With HSE06, we obtain for a neutral F interstitial defect in CdMg₃CsAs₃ in #25 (32 atoms/cell) a calculated widest gap near the Fermi level of 1.799 eV and a calculated gap between filled and empty levels of 0.000 eV. With PBEsol, we obtain for a P dopant on a S site in a sheet of NbS₂H (1 in every 18 substituted) (remark: doubtful) an ionization energy of 6.54 eV. Calculations on Cu substituting for Mg (5-fold site) in Mg3BN3 in P4/mmm (1 in 24) with HSE06 (remark: doubtful) yield a net spin moment of the cell of 1 μB. Calculations on the (100) surface of AlBN2 in P-4m2 (4.2 Å film) with HSE12s yield a calculated band gap of 2.51 eV. Calculations on neutral Mn on the Ni site (site 2 of 3) in Ni₃Pd₃Fe₅Mn in #8 (36 atoms/cell) with r2SCAN (remark: doubtful) yield a net spin moment of the cell of 68.58 μB. Calculations on a Nb dopant on a Ba site (site 1 of 3) in hexagonal perovskite Ta₄Ba₅O₁₅ (1 in every 5 substituted) with HSE06 (remark: doubtful: the cell may not be fully relaxed) yield a calculated widest gap near the Fermi level of 2.181 eV and a calculated gap between filled and empty levels of 1.756 eV. When undoped Ta4Ba5O15 (P-3m1) is measured, the band gap is 4.5 eV (powder, diffuse reflectance). With LDA, we obtain for Al₂Se₅ in #12 a mean electron effective mass of 0.25 m_e. Calculations on AlGa₃N₂P₂ (112̄0) in #160 (8.8 Å thick layer) with LDA (remark: doubtful: it includes the strain energy of another functional's geometry) yield a surface energy of 0.69 J/m2. With PBEsol, we obtain for Au₂GeBi₂ in #2 a volume of 22.9 Å³/atom. Calculations on GaBaSbF (100) in #129 (4.8 Å thick layer) with r2SCAN (remark: doubtful) yield a density of states within about 0.2 eV of the Fermi level of 0.590 states/eV per atom. With r2SCAN, we obtain for the (100) surface of Ga5P2As2Sb in C2 (8.9 Å film) an electron affinity of 3.74 eV. With PBEsol, we obtain for Al substituting for Ni (site 2 of 3) in MnFe5PdNi3 in P4mm (6.67% Al) (remark: doubtful) a density of states within about 0.4 eV of the Fermi level of 0.922 states/eV per atom, a spin polarisation near the Fermi level of -18.65 %, a net spin moment of the cell of 60.91 μB and a largest spin moment on one atom of 2.710 μB. With HSE06, we obtain for AgCu2BiF8 in I-4 (remark: doubtful) a calculated widest gap near the Fermi level of 3.178 eV. Calculations on MgBa₂S₂I₂ (100) in #139 (9.9 Å thick layer) with PBEsol yield an ionization energy of 5.03 eV. Calculations on Sc₄CaSe₅ in #12 with r2SCAN yield a lattice constant a of 13.03 Å, a lattice constant b of 3.917 Å and a lattice constant c of 9.606 Å. Calculations on Ba₂CN₂BrI in #8 with HSE06 yield a calculated widest gap near the Fermi level of 5.100 eV and a calculated gap between filled and empty levels of 5.100 eV. With r2SCAN+SOC, we obtain for Ta₂ZrHfSi₂ in #107 (remark: doubtful: it includes the strain energy of another functional's geometry) a formation energy of -0.73 eV/atom. With PBEsol, we obtain for a neutral Sr vacancy (site 1 of 2) in VSr₃N₃ in #63 (28 atoms/cell) a calculated widest gap near the Fermi level of 0.558 eV and a calculated gap between filled and empty levels of 0.025 eV. Calculations on a Sb dopant on a vanadium site (site 1 of 2) in V₂WTaS₈ in #25 (1 in every 4 substituted) with TM yield a density of states within about 0.4 eV of the Fermi level of 0.428 states/eV per atom, a spin polarisation near the Fermi level of -12.62 % and a largest spin moment on one atom of 1.033 μB. With MACE-MPA-0 (machine-learned potential), we obtain for Rh₂MnSb in #139 a shear modulus (Hill average) of 50.34 GPa, a Young's modulus (Hill average) of 137.7 GPa, an elastic constant C11 of 232.6 GPa, an elastic constant C12 of 111.3 GPa, an elastic constant C13 of 168.4 GPa and an elastic constant C33 of 227.6 GPa. Calculations on In₅HfLu₂ in #65 with r2SCAN+SOC (remark: doubtful: it includes the strain energy of another functional's geometry) yield a formation energy of -0.36 eV/atom. With r2SCAN, we obtain for Ni₂YLa₂B₂N₃ (100) in #139 (3.6 Å thick layer) a calculated band gap of 0.00 eV. With PBEsol, we obtain for the (110) surface of ZrCu2Zn in Fm-3m (6.5 Å film) a density of states within about 0.2 eV of the Fermi level of 0.717 states/eV per atom. Calculations on CaTlTeI in R3m with LDA yield a bulk modulus of 27 GPa.